tetragonal Ba2HfPbO6 (space group P4/mmm) / SevenNet-0 (machine-learned potential) / volume per atom: 15.6 Å³ per atom
monoclinic Cd4SSeTe2 (space group Pm), 1.5 GPa / MACE-MPA-0 (machine-learned potential) / volume per atom: 31.0 Å³ per atom
Pt2STe, two-dimensional crystal, uniaxial strain of +0.5% parallel to the shortest primitive vector / r²SCAN (remark: doubtful) / E_vac − EF: 4.71 eV
tetragonal Sc2TaNbO8 (space group I-4), (001) in-plane biaxial strain of -2% / MACE-MPA-0+D3(BJ) (machine-learned potential) / strain energy per atom: 12.92 meV atom⁻¹ / average of the two in-plane principal stresses (tension taken as positive): -9.717 GPa
orthorhombic Cu2ZnPbS4 (space group Pmn21) / GGA-PBE / electronic density of states near the Fermi level (within about 0.4 eV): 0.424 states/eV per atom
monoclinic CdAl4O7 (space group C2/c), ε_[100] = +2.4%, uniaxial / WC (remark: doubtful) / reciprocal of the direction-averaged inverse hole effective mass: 1.454 mₑ
CsPbI3 (space group I4/mcm), +3.6% uniaxial strain along [100] / GGA-PBEsol / calculated smallest direct gap: 1.335 eV
MnAs (space group P63/mmc) / GGA-PBEsol / volume per atom: 14.8 Å³ per atom; vs experiment: MnAs (Pnma): volume 16.73 Å³/atom (diffraction)
hexagonal Ta2Al3C4 (space group P63/mmc), ε_[1-100] = -1%, uniaxial / PET-MAD-S 1.6 (machine-learned potential) / volume per atom: 11.1 Å³ per atom
FeB-type YNi (space group Pnma) / GGA-PBEsol / electronic density of states near the Fermi level (within about 0.2 eV): 0.742 states/eV per atom / Tm: 1324 K; vs experiment: melting point 1343 K (polycrystal, time-temperature thermal analysis)
trigonal In5ScN6 (space group P31m) / WC / volume per atom: 15.6 Å³ per atom
orthorhombic Ba2BiTaO6 (space group Pmm2), ε_[001] = +2%, uniaxial / GLLB-SC (remark: doubtful) / CBM effective mass: 1.53 mₑ
rhombohedral ZnSiN2 (space group R3m) / PBE+D3 / second-order elastic constant C13: 83.64 GPa / second-order elastic constant C33: 347.1 GPa / second-order elastic constant C44: 72.54 GPa
rhombohedral MgZnO2 (space group R3m), 0.5 GPa / PBE0@PBE / calculated band gap: 4.20 eV; vs experiment: MgZnO2 (alloy, P63mc): band gap 4.5 eV (film)
orthorhombic RuCo6 (space group Cmcm) / GGA-PBEsol / electronic density of states near the Fermi level (within about 0.4 eV): 1.452 states/eV per atom / spin polarisation of the electronic states near the Fermi level: -27.35 % / largest atomic spin magnetic moment: 1.632 μ_B
orthorhombic Ti2TaHfSi4 (space group Pmmm), (001) in-plane biaxial strain of +2% / PET-MAD-S 1.6 (machine-learned potential) / strain energy per atom: 6.900 meV atom⁻¹ / average of the two in-plane principal stresses (tension taken as positive): 3.420 GPa